Calculated properties

crystal, symmetry, case, theory, result, measured
AlZnScO4, R3m, "-3% biaxial strain in the (0001) plane, indexed on the ordered cell", DFT (PBEsol), unit cell dimension a 3.118 Å; c-axis length 25.87 Å, -
ordered Sn0.5Si0.5C, P3m1, "phosphorus at the silicon position (P_Si) (site 1 of 2), site fraction 1/8", DFT (PBEsol), unit cell dimension a 3.320 Å; c-axis length 10.89 Å; mean distance between the dopant and its 4 nearest neighbours 1.916 Å; relative change in mean atomic volume -0.545 %, -
Hf2ZrSe4Te2, C2/m, -, PBE+D3(BJ), unit cell dimension a 14.33 Å; cell parameter along the b axis 3.770 Å; c-axis length 9.011 Å; mass per unit volume 7.239 g/cm3; average distance from each atom to its closest neighbor 2.708 Å; β angle of the conventional unit cell 106.1 °, -
ZnP2O6, C2/c, -, DFT (PBE), unit cell dimension a 9.969 Å; cell parameter along the b axis 9.115 Å; c-axis length 5.047 Å; mass per unit volume 3.424 g/cm3; average distance from each atom to its closest neighbor 1.593 Å; β angle of the conventional unit cell 109.2 °, "a = 9.734, b = 8.889, c = 4.963 Å (diffraction structure determination, on the paper's own axes); ZnP2O6 (amorphous): density 2.88 g/cm³ (melt-quenched glass)"
ordered Na0.5Li0.5Ga4, C2/m, -, DFT (PBEsol), unit cell dimension a 11.87 Å; cell parameter along the b axis 4.195 Å; c-axis length 8.117 Å; mass per unit volume 5.137 g/cm3; average distance from each atom to its closest neighbor 2.640 Å; β angle of the conventional unit cell 109.9 °, -
GaAl5As4Sb2, P1, "Si substituting for Al (site 3 of 5), 1 in 10", DFT (PBEsol), unit cell dimension a 4.144 Å; cell parameter along the b axis 7.161 Å; c-axis length 10.84 Å; mean distance between the dopant and its 4 nearest neighbours 2.455 Å; relative change in mean atomic volume -0.289 %, -
RbF, P63/mmc, -, DFT (PBE), unit cell dimension a 4.807 Å; c-axis length 5.700 Å, -
GeSi3, Cmcm, "P substituting for Si (next to 2 Ge and 2 Si), 8.33% P", DFT (PBEsol), unit cell dimension a 7.762 Å; cell parameter along the b axis 10.95 Å; c-axis length 3.873 Å; mean distance between the dopant and its 4 nearest neighbours 2.386 Å; relative change in mean atomic volume -0.906 %, -
Zr2HfN3, I4/mmm, "carbon at the nitrogen position (C_N) (next to 4 Hf and 2 Zr), 6.67% C-doped", r2SCAN meta-GGA, unit cell dimension a 3.230 Å; c-axis length 13.74 Å; mean distance between the dopant and its 6 nearest neighbours 2.281 Å; relative change in mean atomic volume 0.526 %, -
ordered PbS0.5Se0.5, P4/nmm, -, r2SCAN meta-GGA, unit cell dimension a 4.298 Å; c-axis length 12.18 Å; mass per unit volume 7.758 g/cm3; average distance from each atom to its closest neighbor 2.992 Å; min. internuclear distance 2.962 Å, -
L10 ZnPd, P4/mmm, -, DFT (PBE), unit cell dimension a 2.914 Å; c-axis length 3.399 Å; mass per unit volume 9.885 g/cm3; average distance from each atom to its closest neighbor 2.671 Å; min. internuclear distance 2.671 Å, "a = 2.899, c = 3.346 Å (diffraction)"
B1 AgCl, -, -, DFT (PBEsol), unit cell dimension a 5.447 Å; mass per unit volume 5.889 g/cm3; average distance from each atom to its closest neighbor 2.724 Å; min. internuclear distance 2.724 Å, "a = 5.556 Å (rock salt), density 5.56 g/cm³ (face centered cubic)"